With rev-vdW-DF2, we obtain for Sb2Se2Te [C2/m] a V/N of 28.8 Å³ per atom. Experimentally, Sb2Se2Te (R3m) has a volume of 28.79 Å³/atom (diffraction).

Calculations on the Mg-Pt-In compound MgPtIn [F-43m, No. 216] with HSE06 yield a V/N of 21.2 Å³ per atom.